PBEsol gives D024 TiPt3 [P63/mmc, no. 194] a volume of 14.8 Å³/atom. As measured, TiPt3 (P-3m1) has a volume of 14.61 Å³/atom (diffraction).

PBEsol+DMFT gives SrRu2Ge2 (strontium ruthenium germanide) [I4/mmm, no. 139] a theoretical band gap of 0.00 eV.

PET-OMat-S (machine-learned potential) gives the Sc-Ag-Ni-Li compound Sc4AgNi2Li [R-3m, no. 166] a volume of 17.7 Å³/atom.

PBEsol predicts that HfZr2Ni4As4 (hafnium zirconium nickel arsenide) [Pm, no. 6] has a theoretical band gap of 0.00 eV.